Simulation summary

| Crystal | Symmetry | System | Functional | Remark | Result | experiment |
|---|---|---|---|---|---|---|
| vacancy-ordered double perovskite Rb2TiCl6 | Fm-3m | - | PBEsol | doubtful: it includes the strain energy of another functional's geometry | formation energy -1.88 eV per atom | formation enthalpy -1767 kJ/mol |
| Mg2PtPd | Fm-3m | +1% uniaxial deformation along [111] | SevenNet-l3i5 (machine-learned potential) | - | volume 16.1 Å³ per atom | - |
| Li2PbMgP2O8 | P-3 | - | PBE | - | density 4.640 g/cm³; mean distance to the nearest neighbour 1.742 Å; lattice constant a 5.053 Å; lattice constant c 7.046 Å; mean distance from the Pb site to its 12 nearest neighbours 2.853 Å | - |
| Na6SnWO8 | P2 | +1.2% isotropic strain within the (001) plane | PBEsol | - | calculated smallest direct gap 2.568 eV | - |
| Si3C2Ge | Cm | external pressure of 9 GPa | PBEsol | - | lattice constant a 16.71 Å; lattice constant b 2.845 Å; lattice constant c 6.593 Å; density 4.072 g/cm³; mean distance to the nearest neighbour 1.879 Å; shortest distance from Si to its first shell of neighbours 1.811 Å | - |
| MoCoAl10 | R-3 | +2.4% isotropic strain within the (0001) plane | PET-OMat-S (machine-learned potential) | - | volume 15.6 Å³ per atom | - |
| cubic BaZrO3 | Pm-3m | - | PBE | - | calculated smallest direct gap 3.375 eV | smallest direct gap 4.86 eV (cubic perovskite, UV-visible transmittance) |
| Pb2BiTaO6 | Pmm2 | - | vdW-DF-cx | doubtful | hole mass (harmonic mean over directions) 1.323 m_e | - |
| alpha-SnO | P4/nmm | +1.2% isotropic strain within the (001) plane | PBE+D3(BJ) | - | energy relative to the unstrained cell 2.207 meV/atom; mean in-plane stress, positive in tension 1.898 GPa | - |
| Cd2HgS3 | I-4m2 | +2% biaxial strain parallel to (001), zero out-of-plane strain | PBEsol | without LO-TO splitting | highest zone-center phonon frequency 264 cm⁻¹ | - |
| wurtzite AlSb | - | - | PET-OMAD-S (machine-learned potential) | - | shear modulus (Hill average) 26.80 GPa; Young's modulus (Hill average) 68.67 GPa; elastic constant C11 89.39 GPa; elastic constant C12 35.98 GPa; elastic constant C13 28.92 GPa; elastic constant C33 104.4 GPa | AlSb (F-43m): shear modulus 31.9 GPa; AlSb (zincblende, F-43m): Young's modulus 79.4 GPa (isotropic polycrystal average) |
| ScGaN2 | P3m1 | with the lattice vectors of ScAlN2 | GW (G₀W₀@PBE) | - | calculated smallest direct gap 3.314 eV | - |
| MgZnCl4 | P2/m | - | r2SCAN | doubtful: it includes the strain energy of another functional's geometry | formation energy -1.75 eV per atom | - |
| Y4Co16B3C | P-6m2 | - | PBE | - | largest spin moment on one atom 1.660 μB | - |
| GaAlO3 | R-3c | - | SevenNet-l3i5 (machine-learned potential) | - | formation energy -2.33 eV per atom | - |
| InScO3 | P3m1 | -2.4% isotropic strain within the (11-20) plane | PBEsol | - | energy relative to the unstrained cell 8.878 meV/atom; mean in-plane stress, positive in tension -4.982 GPa | - |
| In3Al3PAs5 | Cm | -1.5% uniaxial deformation along [001] | PBEsol | - | volume 24.8 Å³ per atom | - |
| Sc2InGa2N5 | R-3m | - | PBE | - | formation energy -0.68 eV per atom | - |
| AlB7Sb8 | Pmm2 | - | optB88-vdW | - | volume 25.0 Å³ per atom | - |
| Pb2ZrNbO6 | Fm-3m | - | revPBE | - | density of states within about 0.2 eV of the Fermi level 0.343 states/eV per atom | - |
| Lu2ScGa9 | P-3m1 | - | PET-OMAD-S (machine-learned potential) | - | formation energy -0.52 eV per atom | - |
| Al6P5As | P3m1 | external pressure of 2 GPa | rSCAN | - | hole mass (harmonic mean over directions) 0.412 m_e | - |
| δ-NbN | - | - | PBEsol | - | density of states within about 0.2 eV of the Fermi level 0.501 states/eV per atom; mean Fermi velocity 8.273 10⁵ m/s; shear modulus (Hill average) 138.7 GPa; Young's modulus (Hill average) 365.3 GPa; elastic constant C11 705.4 GPa; elastic constant C12 147.2 GPa | shear modulus 165 GPa (Voigt average of elastic constants measured by neutron scattering), Young's modulus 360 GPa (cubic, 298 K), C11 608 GPa (295 K, neutron scattering), C12 134 GPa (295 K, neutron scattering) |
| PbO | - | sheet, -2.4% uniaxial strain in its plane, at right angles to a shortest lattice vector | HSE03 | - | calculated band gap 3.49 eV | - |